r²SCAN run on NaCoPtO₄ (Pmmn) finished: density = 6.79 g/cm³, energy above competing phases = -3 meV/atom, cohesive energy = 4.47 eV/atom
r²SCAN run on Ga₁₁SiO₁₈ (Cm) finished: least plasma energy over polarisations = 2.51 eV, ratio of the second-greatest to the greatest of the three principal plasma energies = 0.97, share of sunlight that a flat surface absorbs = 73 %, transmittance of daylight through a film 10 nm thick = 98 %, plasmonic quality −ε1/ε2 at 633 nm = 0.00, reflectance at 633 nm = 2 %
HSE06+D3 run on MgGe₄S₂ (P2/m) finished: net magnetic moment = 0.00 μB/atom
r²SCAN run on B19 MoRh (Pmma) finished: density = 11.40 g/cm³, energy above competing phases = 0 meV/atom, cohesive energy = 5.73 eV/atom, states at Fermi level = 0.74 per eV per atom
r²SCAN run on ScMoN₂ (P6₃/mmc), (10-12) surface plane finished: surface energy = 0.99 J/m2
r2SCAN+rVV10 run on HgAs (P-3m1) finished: density = 8.53 g/cm³, cohesive energy = 1.87 eV/atom
r²SCAN run on 1T-TaS2 (P-3m1) finished: ratio of the second-greatest to the greatest of the three principal plasma energies = 1, share of sunlight that a flat surface absorbs = 55 %, transmittance of daylight through a film 10 nm thick = 58 %, plasmonic quality −ε1/ε2 at 633 nm = 0.16, reflectance at 633 nm = 45 %, contrast of the reflectance between polarisations at 633 nm = 33 points
r²SCAN run on TiNbRu₂ (Fm-3m), (110) surface plane finished: surface energy = 2.17 J/m2
r²SCAN run on PbNb2O6 (P-31m) finished: net magnetic moment = 0.00 μB/atom
revTPSS run on Ta₂VRh (Fm-3m) finished: density = 13.95 g/cm³, states at Fermi level = 0.53 per eV per atom
r²SCAN run on CaAlO(BO₃) (P6₃) (remark: without LO-TO splitting) finished: highest zone-center phonon frequency = 1425 cm-1
r2SCAN+rVV10 run on Cd₂Al₂Te₅ (C2) finished: formation energy = -0.53 eV/atom
r²SCAN run on Hf₃Ag (Pm-3m), (111) surface plane finished: surface energy = 1.70 J/m2
r²SCAN run on zinc-blende cadmium monosulfide (F-43m) finished: density = 4.73 g/cm³, energy above competing phases = -414 meV/atom, cohesive energy = 2.82 eV/atom; vs observed: density 4.835 g/cm³ (hawleyite, X-ray density); CdS (phase not stated): cohesive energy 128 kcal/mol, or 2.78 eV per atom (atomization energy per formula unit)
Boltzmann equation in r2SCAN run on CaPt₃O₆ (Cmmm), temperature: 300 finished: mean lattice thermal conductivity at 300 K by the Boltzmann equation in r2SCAN = 42.76 W/(m K), lattice thermal conductivity in its worst direction at 300 K by the Boltzmann equation in r2SCAN = 35.47 W/(m K), ratio of the best direction's lattice thermal conductivity to the worst's at 300 K by the Boltzmann equation in r2SCAN = 1.42, mean width of the phonons, as a share of their frequency, at 300 K by the Boltzmann equation in r2SCAN = 0.58 %, share of the lattice thermal conductivity that is tunnelling between modes at 300 K by the Boltzmann equation in r2SCAN = 0.37 %
r²SCAN run on Li₂Bi₂O₅ (C2/m) finished: width of the hyperbolic range of photon energy = 0.78 eV, chroma C* = 23, lightness L* = 59, redness a* = 16, yellowness b* = 16, share of sunlight that a flat surface absorbs = 71 %
r2SCAN+DMFT at 600 K with no U on the anions, paramagnetic, at long wavelengths run on VO (P63/mmc), double counting: following, bands: r2scan, kelvin: 600, wavelength: 633 finished: long-wave refractive index by DMFT = 2.80
GGA-PBEsol run on KTlS (Pnma) finished: shear modulus = 9 GPa, Young's modulus = 23 GPa
GGA-PBEsol run on A-type lanthanum sesquioxide finished: depth of the self-trapped electron's level by the polaron equations = 1.03 eV, largest move of an atom round the self-trapped electron = 0.08 Å, root-mean-square radius of the self-trapped electron = 3.2 Å, electron self-trapping energy by the polaron equations = 0.34 eV, depth of the self-trapped hole's level by the polaron equations = 1.22 eV, largest move of an atom round the self-trapped hole = 0.09 Å
r²SCAN run on Ac₃Os (P6₃22) finished: formation energy = -0.07 eV/atom
r²SCAN run on Sr₃Pd₂Cu₄As₆ (I-4m2) finished: volume = 19.2 Å³/atom
r2SCAN+U run on LiCrGe₂O₆ (R-3) finished: largest atomic moment = 2.46 μB, magnetisation = 0.00 T, lead of parallel spins over the best other order = -9 meV per magnetic atom; vs observed: LiCrGe2O6 (P21/c): ordered moment 2.33 μB (for Cr)
r²SCAN run on SrIr₂As₂ (P4/nmm) finished: volume = 18.8 Å³/atom
r²SCAN run on KZnBiSb (I4/mmm) finished: density = 5.58 g/cm³, energy above competing phases = 92 meV/atom, cohesive energy = 2.09 eV/atom, states at Fermi level = 0.30 per eV per atom
r²SCAN run on Mg₂Al₃Si₅ (P4/mmm) finished: formation energy = 0.26 eV/atom
r²SCAN run on ScReB₄ (Pbam) finished: shear modulus = 190 GPa, Young's modulus = 456 GPa
r²SCAN run on CuFe6Ga2Ge2Te6 (P-3m1) finished: shear modulus = 16 GPa, Young's modulus = 42 GPa
r²SCAN run on NaPd₃Hg₄Tl (P6/mmm), (10-10) surface plane finished: work function = 3.05 eV
r2SCAN, with independent particles run on NiGeTe (P2₁3) finished: film's extinction coefficient k at 365 nm = 3.54, film's refractive index n at 365 nm = 2.29
Boltzmann equation in PET-MAD, on a structure that the potential relaxed and DFT didn't run on Cu3PdO4 (P42/m), temperature: 300 finished: mean lattice thermal conductivity at 300 K by the Boltzmann equation in a learned potential = 8.95 W/(m K), lattice thermal conductivity in its best direction at 300 K by the Boltzmann equation in a learned potential = 9.13 W/(m K), lattice thermal conductivity in its worst direction at 300 K by the Boltzmann equation in a learned potential = 8.61 W/(m K), ratio of the best direction's lattice thermal conductivity to the worst's at 300 K by the Boltzmann equation in a learned potential = 1.06, mean lattice thermal conductivity with one isotope of each element at 300 K by the Boltzmann equation in a learned potential = 9.06 W/(m K), mean width of the phonons, as a share of their frequency, at 300 K by the Boltzmann equation in a learned potential = 1.98 %
r²SCAN run on Hf₃Ti₂GeO₁₂ (I4₁/a) finished: formation energy = -3.33 eV/atom
Boltzmann equation in r2SCAN run on ordered PdI₁.₅Br₀.₅ (P-4), temperature: 300 finished: mean lattice thermal conductivity in r2SCAN at 300 K = 0.69 W/(m K), lattice thermal conductivity in its worst direction at 300 K by the Boltzmann equation in r2SCAN = 0.46 W/(m K), ratio of the best direction's lattice thermal conductivity to the worst's at 300 K by the Boltzmann equation in r2SCAN = 2.45, mean width of the phonons, as a share of their frequency, at 300 K by the Boltzmann equation in r2SCAN = 2.19 %, share of the lattice thermal conductivity that is tunnelling between modes at 300 K by the Boltzmann equation in r2SCAN = 19.36 %